TaTe2 in No. 194 was studied in DFT-r2SCAN, where its density of states within about 0.2 eV of the Fermi level equals 0.870 states/eV per atom.
Within PBE+D3(BJ), In3PSb2 in No. 119 (+1.5% equibiaxial strain in (001)) is found to have a computed band gap of 0.00 eV.
Within PET-OMAD-S (machine-learned potential), CdAs2 in No. 98 (-1% equibiaxial strain in (001)) is found to have a volume of 24.5 Å³/atom.
ZrSi2Ge3 in No. 8 was studied in PET-OMAD-S (machine-learned potential) (remark: without LO-TO splitting), where its top optical phonon equals 421 cm-1.
ZrN in No. 194 was studied in DFT (LDA), where its volume equals 11.6 Å³/atom. As measured, ZrN (Fm-3m) has a volume of 11.99 Å³/atom (diffraction).
Within LAK, SnSi7C8 in No. 160 is found to have a computed smallest direct gap of 2.798 eV.
FeCo2NiB4 in No. 6 was studied in PET-OMat-S (machine-learned potential) (remark: without LO-TO splitting), where its top optical phonon equals 730 cm-1.
Ag2TaNbO6 in Fm-3m was studied in WC, where its computed band gap equals 1.58 eV.
TiMo4 in No. 69 was studied in DFT-PBE, where its lattice constant a equals 3.157 Å, its lattice constant b equals 4.515 Å, its lattice constant c equals 22.26 Å, its density equals 9.039 g/cm³ and its mean distance to the nearest neighbour equals 2.721 Å.
Within optB88-vdW, alpha-cristobalite SiO2 (-1.5% [001] uniaxial strain) is found to have a computed smallest direct gap of 5.485 eV. Experiment gives unstrained SiO2 (P42/mnm) an optical gap of 8.75 eV (single crystal, 290 K, optical absorption threshold).
Within DFT-PBE, InGa2AlO6 in No. 8 (-1% equibiaxial strain in (010)) is found to have a volume of 11.5 Å³/atom.
Within SevenNet-0 (machine-learned potential), V2S3Se in No. 187 (remark: doubtful: it includes the strain energy of another functional's geometry) is found to have an energy of formation of -0.79 eV/atom.
CrWN2 in No. 25 (-1% [010] uniaxial strain) was studied in DFT-PBEsol, where its computed band gap equals 0.00 eV.
LiInHf2O6 in No. 25 was studied in HSE06@PBE, where its computed smallest direct gap equals 3.841 eV.
Within HSEsol, InAl2AsSb2 in No. 8 is found to have a computed smallest direct gap of 1.235 eV.
Within revPBE, TaSbS5 in I4mm is found to have a density of states within about 0.2 eV of the Fermi level of 0.450 states/eV per atom.
A freestanding sheet of As (uniaxial strain ε_yy = +3%, y in-plane and ⊥ shortest lattice vector) was studied in DFT (LDA), where its electron affinity equals 4.11 eV.
PbSi3C2Ge2 in Cmm2 was studied in DFT-r2SCAN, where its volume equals 16.8 Å³/atom.
PtSi3P2 in No. 1 was studied in PET-OMat-S (machine-learned potential), where its energy of formation equals -0.42 eV/atom.
Within WC, La2Pt2O7 in No. 227 is found to have a computed band gap of 0.89 eV.
δ-WC was studied in DFT-r2SCAN, where its volume equals 10.4 Å³/atom. Measurements on it find a volume of 10.38 Å³/atom (diffraction).
Ag5CuIn2 in No. 25 was studied in DFT-PBE, where its density of states within about 0.2 eV of the Fermi level equals 0.320 states/eV per atom.
Within revPBE, Na2Cd3Te4 in P-43m is found to have an energy of formation of -0.61 eV/atom.
Within DFT-PBE, ScFe2Si3 in No. 139 is found to have a net moment of 0.00 μB/atom.
PdPtGeSi in No. 6 was studied in SevenNet-0 (machine-learned potential), where its volume equals 16.0 Å³/atom.
Within MS2, SrSn3 in No. 221 (remark: doubtful: it includes the strain energy of another functional's geometry) is found to have an energy of formation of -0.44 eV/atom.
Within DFT-PBEsol, SrLaFe2O6 in No. 123 (FM state) is found to have an energy of formation of -2.36 eV/atom.
Within revPBE, Cr3RuAs4 in No. 10 (remark: doubtful: it includes the strain energy of another functional's geometry) is found to have an energy of formation of -0.14 eV/atom.
Li2NbBiS6 in No. 148 was studied in DFT-PBEsol, where its computed band gap equals 0.00 eV.
In2Ga2N3As in No. 6 was studied in DFT-PBE, where its bulk modulus equals 105 GPa.
Fe7Pt8Ni in No. 65 was studied in DFT (LDA), where its net moment equals 1.41 μB/atom.
PdNiSi in F-43m was studied in DFT-r2SCAN, where its energy of formation equals -0.14 eV/atom.